DFT results

With GGA-PBEsol, we obtain for orthorhombic Pb3ZrTi2O9 [Pmm2] (under biaxial strain of +1% in the (001) plane) a calculated lowest direct bandgap of 2.289 eV.
With DFT-LDA, we obtain for orthorhombic scandium tantalate (ScTaO4) [Cmc2_1] (at a pressure of 15 GPa) a calculated lowest direct bandgap of 3.750 eV.
Calculations on orthorhombic GeSi2O6 [C222] with AM05+U yield a calculated lowest direct bandgap of 4.900 eV.
Calculations on tetragonal KInSe2 [I-42d] (under biaxial strain of +2% in the (001) plane) with HSE06@PBE yield a calculated lowest direct bandgap of 1.958 eV. As measured, KInSe2 (C2/c) has a band gap of 2.71 eV (film, UV/visible spectroscopy).
Calculations on cubic perovskite YAlO3 [Pm-3m] (at 20 GPa) with GW (G0W0@PBE) yield a calculated lowest direct bandgap of 5.460 eV.
Calculations on h-boron nitride with GW (G0W0@PBE) yield a calculated lowest direct bandgap of 5.192 eV. Experimentally, BN (hexagonal (h-BN), P63/mmc) has a smallest direct gap of 6.4 eV (film, 300 K, photocurrent spectroscopy).
Calculations on rhombohedral CdZn2In2O6 [R3m] (under biaxial strain of +0.8% in the (11-20) plane) with GGA-PBEsol yield a calculated lowest direct bandgap of 0.305 eV.
Calculations on NaInO2 [R-3m] with HSE06@PBE yield a calculated lowest direct bandgap of 3.341 eV. When it is measured, the band gap is 3.9 eV (rhombohedral delafossite, powder, diffuse reflectance spectroscopy).
Calculations on trigonal NaInBr4 [P3m1] (under uniaxial strain of -1.5% in the [11-20] direction, other dimensions fixed) with HSE yield a calculated lowest direct bandgap of 0.512 eV.
Calculations on tetragonal WMoO6 [P4/nmm] with HSE06@PBE yield a calculated lowest direct bandgap of 1.797 eV.
Calculations on HgZnTe2 [P-4m2] with GGA-PBE (remark: doubtful: the gap is so narrow that the bands may be crossed or inverted) yield a calculated lowest direct bandgap of 0.043 eV.
Calculations on WO3 [Pm-3m] (+1% biaxial strain in the (001) plane) with HSE yield a calculated lowest direct bandgap of 2.605 eV. As measured, unstrained WO3 (P21/c) has a smallest direct gap of 3.5 eV (direct optical gap, photoelectrochemical).
Calculations on orthorhombic strontium chloride (SrCl2) [Pnnm] with HSEsol yield a calculated lowest direct bandgap of 6.611 eV. Experiment gives SrCl2 (Fm-3m) a band gap of 7.5 eV.
With HSE06@PBE, we obtain for hexagonal B6N5P [P-62m] a calculated lowest direct bandgap of 1.871 eV.
With PBE0, we obtain for HfTiO4 [Pmmm] (-0.75% uniaxial strain along [010]) a calculated lowest direct bandgap of 4.205 eV.
Calculations on cubic CaMgGe [F-43m] (under biaxial strain of -1% in the (111) plane) with WC yield a calculated lowest direct bandgap of 1.088 eV.
With HSE06+D3(BJ), we obtain for beta-Ge3N4 [P63/m] a calculated lowest direct bandgap of 3.515 eV.
With GW (G0W0@PBE), we obtain for rock-salt ZnO [Fm-3m] (+4.5% biaxial strain in the (001) plane, other dimensions held) a calculated lowest direct bandgap of 1.992 eV. In the lab, unstrained ZnO (P63mc) shows a band gap of 3.37 eV (300 K).
Calculations on rhombohedral CaPbF4 [R-3m] ((0001) in-plane biaxial strain of +2%, no out-of-plane cell relaxation) with HSE06@PBE yield a calculated lowest direct bandgap of 6.271 eV.
With HSE06@PBE, we obtain for a two-dimensional structure of BiSb3Se6 a calculated lowest direct bandgap of 1.287 eV.
Calculations on CdI2-type hafnium disulphide with GW (G0W0@PBE) yield a calculated lowest direct bandgap of 2.689 eV.
With HSE06@PBE, we obtain for orthorhombic La3NbO7 [Cmcm] (ε_[100] = +1.2%, uniaxial) a calculated lowest direct bandgap of 4.864 eV.
Calculations on trigonal SnBi4Te7 [P-3m1] (under biaxial strain of +3.6% in the (0001) plane) with vdW-DF-C09 yield a calculated lowest direct bandgap of 0.164 eV.
With MS2, we obtain for hexagonal YPbPI2 [P-6m2] (at a pressure of 6 GPa) (remark: doubtful: the gap is so narrow that the bands may be crossed or inverted) a calculated lowest direct bandgap of 0.347 eV.